Calculated properties

PBE gives Cd2Zn2TeSe3 (Fmm2) an average volume per atom of 28.0 Å3/atom.
LDA gives cubic chromium(III) nitride (remark: not the ground state) an average volume per atom of 8.1 Å3/atom. Experiment gives it a volume of 8.92 Å³/atom (diffraction).
r2SCAN gives NbTi₃N₄ (Pm3̄m) an average volume per atom of 10.0 Å3/atom.
MACE-MPA-0 (machine-learned potential) gives Ta₇ZrC₈ (I4/mmm) (-2.4% (001) biaxial strain) an average volume per atom of 11.0 Å3/atom.
PBE predicts that LiFePO₄ (lithium ferrophosphate) (R3̄) (remark: not the ground state) has an average volume per atom of 11.7 Å3/atom. When LiFePO4 (Pnma) is measured, the volume is 10.40 Å³/atom (293 K, diffraction).
PBEsol gives InNa₅Ge₂ (P2₁/m) (uniaxial [100] strain of -0.8%) an average volume per atom of 27.4 Å3/atom.
PBE+D3(BJ) predicts that α-anhydrous magnesium chloride (R3̄m) (+1% (0001) biaxial strain) has an average volume per atom of 22.4 Å3/atom. In the lab, unstrained MgCl2 (R-3m) shows a volume of 21.88 Å³/atom (diffraction).
PBEsol gives Cs4PF (Pmn21) (+4.5% biaxial strain in the (001) plane) an average volume per atom of 46.5 Å3/atom.
PBE predicts that In₅Cu₂ (I4/mmm) (at 2 GPa) has an average volume per atom of 21.2 Å3/atom.
PBE predicts that CrVSe₂ (C2/m) (-1% (001) biaxial strain) has an average volume per atom of 17.9 Å3/atom.
PBEsol gives ScMg (R3̄m) an average volume per atom of 23.3 Å3/atom.
r2SCAN predicts that pyrochlore lutetium dititanate (-3% (001) biaxial strain) has an average volume per atom of 10.8 Å3/atom.
PET-MAD-S 1.6 (machine-learned potential) predicts that ZrHfSi₂O₈ (I4̄m2) (at 5 GPa) has an average volume per atom of 10.6 Å3/atom.
PBE predicts that α-gallium mononitride (-1.5% (112̄0) biaxial strain) has an average volume per atom of 11.5 Å3/atom. As measured, unstrained GaN (P63mc) has a volume of 11.52 Å³/atom (diffraction).
MACE-MPA-0 (machine-learned potential) gives zinc-blende ZnSe (F-43m) (-1.2% uniaxial strain along [110]) an average volume per atom of 23.6 Å3/atom. As measured, unstrained ZnSe (F-43m) has a volume of 22.55 Å³/atom (diffraction).
SevenNet-0 (machine-learned potential) gives Pt3NiSi4 (Cmc21) (-2% biaxial strain in the (001) plane) an average volume per atom of 14.5 Å3/atom.
PBE predicts that ZrHf₃CN₃ (I4mm) has an average volume per atom of 12.1 Å3/atom.
r2SCAN gives tetragonal rutile tin(IV) oxide (remark: doubtful) an average volume per atom of 12.1 Å3/atom. Measurements on it find a volume of 11.91 Å³/atom (diffraction).
PET-OMat-S (machine-learned potential) predicts that LiNa₂ClBr₂ (P3m1) (-3% (0001) biaxial strain) has an average volume per atom of 22.9 Å3/atom.
LDA predicts that Ag₃Pd (P6̄m2) has an average volume per atom of 15.6 Å3/atom.
PBE+D3(BJ) predicts that VMoS₄ (P6̄m2) has an average volume per atom of 16.8 Å3/atom.
PBEsol gives Ru₄NbTaTi₂ (P4/mmm) (+2% (001) biaxial strain) an average volume per atom of 15.1 Å3/atom.
PBEsol gives In₂Ag₂SeTe₃ (C2) an average volume per atom of 31.3 Å3/atom.
LDA gives Bi₂Te₂Se (R3̄m) (-1.5% (0001) biaxial strain) an average volume per atom of 31.1 Å3/atom.
PBEsol predicts that BiNaK₂F₆ (P4/mmm) has an average volume per atom of 18.7 Å3/atom.
PBE predicts that Co₇Mn (Cmm2) (uniaxial [100] strain of +2%) has an average volume per atom of 11.1 Å3/atom.
PBEsol gives TaCo3 (R-3m) (at 5 GPa) an average volume per atom of 11.3 Å3/atom. As measured, TaCo3 (R-3m) at ambient pressure has a volume of 12.21 Å³/atom (diffraction).
PBE gives ordered Cd₀.₅Zn₀.₅Te (P3m1) (-0.5% (0001) biaxial strain) an average volume per atom of 32.3 Å3/atom.
GFN1-xTB (tight binding) predicts that SnGe3 (P3m1) has an average volume per atom of 26.3 Å3/atom.
r2SCAN predicts that Zr2CN (P4/mmm) has an average volume per atom of 12.6 Å3/atom.
PBEsol predicts that SnCd₃Se₃Te (P3m1) has an average volume per atom of 31.3 Å3/atom.
PET-OMat-S (machine-learned potential) predicts that Ni6GaAl (P4/mmm) (+1.5% biaxial strain in the (001) plane) has an average volume per atom of 11.4 Å3/atom.